First-principles data

Experiment gives AgIn5Se8 (P-42m) a volume of 27.86 Å³/atom (diffraction). AgIn5Se8 in P-42m was studied in GGA-PBE, where its V/N equals 30.1 Å³ per atom.

As measured, Ni(OH)2 (P-3m1) has a formation enthalpy of -128.6 kcal/mol, or -1.115 eV/atom (C6 type, 298 K). Ni(OH)₂ in P3̄m1, No. 164 was studied in GGA-PBE, where its E_f equals -0.83 eV per atom.